Computed values

As measured, C1 Mo2 Pr1 Si2 (P4/mmm) has a volume of 16.01 Å³/atom (295 K, diffraction). DFT (PBEsol) gives C1 Mo2 Pr1 Si2 in No. 123 a cell volume per atom of 15.8 A^3/atom. AM05 gives the neutral V_Pt defect (4-fold site) in Pt4 Si3 Sr2 in No. 5 (calculated in a cell of 36 atoms) (remark: doubtful: the cells may differ in a second way, such as a distortion that only some of them made, so their differences needn't come from the stated change) an electronic density of states near the Fermi level (within about 0.4 eV) of 0.467 states/eV per atom. DFT (PBEsol) predicts that Rh3 Ta1 in No. 166 has a unit-cell parameter a of 5.439 Å, a lattice parameter c of 6.663 Å, a volumetric mass density of 14.29 g/cm3, an avg. NN distance r_NN of 2.719 Å and a mean separation ⟨d⟩ between tantalum and its 12 closest neighbors of 2.720 Å. PET-OMAD-S (machine-learned potential) gives Ag2 Ge1 S4 Sb1 in No. 31 a cell volume per atom of 22.1 A^3/atom. r2SCAN meta-GGA predicts that the neutral V_W defect (site 3 of 3) in Ta1 W7 in No. 115 (calculated in a cell of 32 atoms) has an electronic density of states near the Fermi level (within about 0.4 eV) of 0.552 states/eV per atom. r2SCAN meta-GGA predicts that Ge substituting for As (4-fold site) in CaPdAs2 in P21/m (1 in 16) has an electronic density of states near the Fermi level (within about 0.4 eV) of 0.338 states/eV per atom. HISS predicts that the Sn_Al defect (12-fold site) in Al6 Ir5 in No. 12 (1 out of 18) has an electronic density of states near the Fermi level (within about 0.4 eV) of 0.190 states/eV per atom. When undoped MgSiO3 (enstatite, Pbca) is measured, the band gap is 8.8 eV (300 K, normal-incidence specular reflectance). DD-RSH-CAM predicts that the As_Mg defect in CaIrO3-type MgSiO3 (1 out of 6) (remark: doubtful) has a theoretical largest spacing between adjacent energy levels near the Fermi level of 3.876 eV. HLE17 gives elpasolite K2NaCuF6 a largest local spin magnetic moment μ_spin of 0.995 Bohr magnetons. HSE06 hybrid DFT predicts that the Al_Sn defect in Mo1 Nb1 Sn4 in No. 140 (doped with 6.25% aluminum) has an electronic density of states near the Fermi level (within about 0.4 eV) of 0.464 states/eV per atom. r2SCAN+D3(BJ) predicts that Se4 Ta1 Zr1 in No. 164 has an electronic density of states near the Fermi level (within about 0.4 eV) of 0.352 states/eV per atom. r2SCAN meta-GGA predicts that the Hg1 Te5 Zn4(11-20) surface in No. 160 (slab thickness = 4.4 Å) has a surface formation energy of 0.21 J m⁻². HSEsol predicts that Ge2 Ni6 Si2 Ti1 in No. 38 has an electronic density of states near the Fermi level (within about 0.4 eV) of 0.365 states/eV per atom and a mixing energy relative to Ni6TiGe4 and Ni6TiSi4 in the P-6m2 structure of -9.316 meV/atom. r2SCAN meta-GGA gives the (110) surface of La2AgCu in P4/mmm (13.1 Å film) an electron work function of 2.82 eV. HSE06 hybrid DFT gives the H_O defect (site 4 of 5) in α-SrSiO3 (1 out of 18) a theoretical largest spacing between adjacent energy levels near the Fermi level of 6.239 eV and a theoretical energy gap between occupied and unoccupied states of 0.000 eV. optB88-vdW predicts that Ir1 Mo1 O6 Ru1 in No. 156 has a net spin moment of 0.21 μB/atom.